TlCuZrSe3 (Cmcm) by HSE06 -> calculated Eg 1.0 eV
orthorhombic Re4MoB3 (Cmcm) by r2SCAN -> calculated Eg 0.0 eV
SrAl2O4 (C2) by r2SCAN -> calculated Eg 4.9 eV; vs expt.: SrAl2O4 (P21): optical gap 6.5 eV (onset of fundamental absorption in VUV spectra)
monoclinic InMnRb6O6 (P2/m) by r2SCAN+U -> calculated Eg 1.5 eV